Computed values

InSbGeTe₄ (R3m), atomically thin sheet, 1 ML
functional: HSE03
calculated E_gap: 0.6 eV

TiVWMn (F-43m)
functional: HSE06 hybrid DFT
remark: doubtful: it includes the strain energy of another functional's geometry
formation energy: 0.4 eV/atom

YTi₂Ru₃ (P4/mmm)
functional: MACE-MPA-0 (machine-learned potential)
atomic volume: 16 Å³ per atom

YSc₂In₃Te₆ (C2/m), In-site Cd (Cd_In) (site 2 of 2), 1 in every 9 substituted
functional: r2SCAN meta-GGA
unit-cell edge length a: 7.441 Å
unit-cell parameter b: 12.85 Å
c-axis lattice parameter: 8.308 Å
average distance from the dopant site to its 6 nearest neighbors: 3.320 Å
change in cell volume per atom: -0.694 %

Sc₂Te₃ (P2₁/m)
functional: revTPSS
electron band mass: 0.59 m0

A15 Zr₃Au (Pm-3n)
functional: MACE-MPA-0 (machine-learned potential)
atomic volume: 21 Å³ per atom
expt.: volume 20.64 Å³/atom (diffraction)

BaSrAs4F16 (C2/m)
functional: rev-vdW-DF2
remark: doubtful: the cell and its end members may not have kept one structure
E_mix (ref. BaAs₂F₈ and SrAs₂F₈, both C2/m): 4.846 meV atom⁻¹

Hf2CN (P4/nmm), (100) surface, 6.4 Å film
functional: r2SCAN meta-GGA
E_vac − E_F: 3.2 eV

Cs₂MgI₄ (I4/mmm), (1 0 0) surface plane, film thickness 14.5 Å
functional: HSE06 hybrid DFT
calculated E_gap: 3.3 eV

MgCdTe2 (P1), Ga substituting for Cd (site 1 of 2), 1 in 8
functional: HSE06 hybrid DFT
calculated maximum gap around the Fermi energy: 1.516 eV
calculated energy separation between the highest filled and lowest empty states: 0.170 eV
net magnetic moment of the simulation cell (spin only): 1 μB
maximum site-projected spin moment: 0.243 μB

ilmenite-type ZnGeO₃ (R-3), Ge-site Nb (Nb_Ge), x_Nb = 25%
functional: DFT (PBEsol)
remark: doubtful
net magnetic moment of the simulation cell (spin only): 0.366 μB
maximum site-projected spin moment: 0.174 μB

InGaSb2 (Pm), neutral Sb vacancy (site 1 of 6), 24-atom cell
functional: HSE06 hybrid DFT
calculated energy separation between the highest filled and lowest empty states: 0.000 eV

CdGePAs (Cc), (010) surface, 4.1 Å film
functional: DFT (PBEsol)
ionization potential (IP): 5.5 eV

PtNiO2 (R-3m), (11-20) surface, 5.7 Å film
functional: DFT (PBEsol)
remark: not the ground state
magnetic moment: 0.2 Bohr magnetons per atom

Mg₂Ni₃As (R-3m)
functional: DFT-LDA
density of states within about 0.4 eV of the Fermi energy: 0.505 states/eV per atom

Te₂O₃F₂ (P-1), O-site P (P_O) (site 3 of 3), 1 in every 12 substituted
functional: r²SCAN+D3(BJ)
energy of substitution: 4.7 eV